Simulation summary

ideal β-cristobalite germanium dioxide by r2SCAN+rVV10 => atomic volume 20.6 Å3/atom [experimental value: GeO2 (P42/mnm): volume 9.21 Å³/atom (diffraction)]
Zr₃Se₄Te₂ (P3m1, no. 156) by optPBE-vdW => atomic volume 28.4 Å3/atom
ZnPbP2 (I-42d) by HISS => atomic volume 23.5 Å3/atom
Ag₂CdSiSe₄ (I4̄2m, no. 121), +0.5% uniaxial deformation along [001] by GGA-PBEsol => atomic volume 25.0 Å3/atom
InAl4Sb3As2 (I-4m2) by HSE => E_f -0.35 eV/atom
InGa2Zn (R-3m) by mBEEF (remark: doubtful: the cell isn't fully relaxed) => atomic volume 19.6 Å3/atom
HfGaSi (Imma, no. 74) by PET-OMat-S (machine-learned potential) => atomic volume 16.3 Å3/atom
Se2Te (C2) by r2SCAN+D4 => atomic volume 29.3 Å3/atom